Computed values

LiNa₂F₆ (lithium sodium fluoride) (No. 150)
functional: DFT-PBEsol
remark: doubtful: a missing or small moment may come from starting with too little spin, or none
formation enthalpy: -1.60 eV per atom

ScSbTe₃ (No. 36)
functional: DFT (LDA)
remark: doubtful
direction-averaged hole mass m_h (harmonic mean): 0.284 m0

Fe₇Pt₂Pd₅ intermetallic (No. 123), on the lattice of Fe7Pt2Ni5
functional: TASK
theoretical band gap E_g: 0.00 eV

V2Pt3 (Immm)
functional: DFT-r2SCAN
average volume per atom: 14.3 Å³/atom

CsRbLi₂SnO₄ (No. 2)
functional: DFT-PBEsol
formation enthalpy: -1.74 eV per atom

LiLa₂AuO₂Te₂ (No. 115)
functional: MACE-MPA-0+D3(BJ) (machine-learned potential)
B_0: 68 GPa

ordered TiSe₁.₅Te₀.₅ (No. 187)
functional: DFT (LDA)
DOS near E_F (about ±0.4 eV): 0.674 states/eV per atom

KNbO₃ (potassium niobium oxide) (No. 99)
functional: DFT-PBEsol
average volume per atom: 12.8 Å³/atom
experiment: volume = 12.98 Å³/atom (diffraction)

MoFe₂Ge (molybdenum iron germanide) (No. 40)
functional: DFT-r2SCAN
DOS near E_F (about ±0.2 eV): 0.643 states/eV per atom
DOS spin polarization near E_F: -6.42 %
maximum spin magnetic moment on a single atom: 2.874 μ_B

Sc4CuAuAg6 (I4mm)
functional: DFT-r2SCAN
theoretical band gap E_g: 0.00 eV

FeCoSe (P-3m1)
functional: DFT (LDA)
magnetization M: 0.97 Bohr magnetons per atom

Ga4N2PAs (Cm)
functional: DFT-PBEsol
DOS near E_F (about ±0.2 eV): 0.115 states/eV per atom

Si₂H₇NS (No. 9), -0.75% biaxial strain in the (001) plane
functional: TASK
remark: doubtful: the cells may differ in a second way, such as a distortion that only some of them made, so their differences needn't come from the stated change
direction-averaged hole mass m_h (harmonic mean): 1.548 m0

Ag₂InGaSeTe₃ (No. 8), Cm order with 67% unlike pairs
functional: DFT-PBEsol
E_rel (reference: P1 ordering, 67% unlike pairs): 14.81 meV atom⁻¹

Sn₄SO₇ (No. 146)
functional: DFT-r2SCAN
average volume per atom: 12.1 Å³/atom

SrPb2SnTe4 (P4/mmm)
functional: DFT-HSE06
theoretical band gap E_g: 1.08 eV

Cs₂CeI₆ (cesium cerium iodide) (No. 164)
functional: PET-OMat-S (machine-learned potential)
formation enthalpy: -1.52 eV per atom

Pd₃In intermetallic (No. 221), -0.8% uniaxial strain along [111]
functional: DFT-HSE06
DOS near E_F (about ±0.2 eV): 0.417 states/eV per atom
mean carrier speed at the Fermi energy: 6.495 10⁵ m/s

CsKTeSe (No. 156), +1.2% uniaxial strain along [11-20]
functional: DFT-r2SCAN
effective mass of electrons: 0.37 m0

anti-CdCl2-type Y₂C, +0.75% biaxial strain in the (10-10) plane
functional: WC
DOS near E_F (about ±0.2 eV): 0.935 states/eV per atom
mean carrier speed at the Fermi energy: 2.168 10⁵ m/s

Cs2Cd2AsBi (P4mm)
functional: PET-OMAD-S (machine-learned potential)
lowest optical-branch frequency at the BZ center (negative for an imaginary mode): 40.61 cm^-1

BaLaFeSnO₆ (No. 7)
functional: DFT-HSE06
remark: not the ground state
B_0: 163 GPa

MgZrPd intermetallic (No. 189)
functional: DFT-r2SCAN
average volume per atom: 19.0 Å³/atom

Pd₃Zn intermetallic (No. 225)
functional: PET-OMat-S (machine-learned potential)
formation enthalpy: -0.31 eV per atom

ZnAuAg₃ intermetallic (No. 1)
functional: AM05
remark: doubtful: it includes the strain energy of another functional's geometry
E_rel (reference: Cm ordering, 100% unlike pairs): 15.23 meV atom⁻¹

Au8Zn2Al (C2/m)
functional: SOGGA11
average volume per atom: 16.7 Å³/atom

Al2GeTe (I-42d), at 4 GPa
functional: SCAN0
theoretical band gap E_g: 2.23 eV

CoRu₇ intermetallic (No. 225)
functional: DFT-r2SCAN
formation enthalpy: 0.19 eV per atom

Na₃ClBr₂ (No. 164)
functional: SCAN+rVV10
formation enthalpy: -2.00 eV per atom

VO₂ (vanadium oxide) (No. 62)
functional: DFT-PBEsol
average volume per atom: 15.6 Å³/atom
experiment: VO2 (P21/c): volume = 9.84 Å³/atom (diffraction)

Sc₃Hf₂ZrRu₃Ir₃ (No. 44), -2.25% biaxial strain in the (010) plane, other dimensions held
functional: DFT-r2SCAN
⟨d_NN⟩: 2.731 Å
minimum distance from Sc to its nearest neighbors: 2.728 Å
longest Sc–X distance (X = first-shell neighbor): 2.785 Å

PbRhO₃ (lead rhodium oxide) (No. 194), on the lattice of BaRhO3
functional: WC
DOS near E_F (about ±0.2 eV): 0.555 states/eV per atom